C5H9ErN2O8 (C2221): calculated and measured properties

### Volume
| source | value | notes |
|---|---|---|
| measured | 10.30 Å³/atom | 296 K, diffraction |
| measured | 10.30 Å³/atom | 290 K, diffraction |
| r2SCAN+rVV10 | 9.99 Å³/atom | calculated |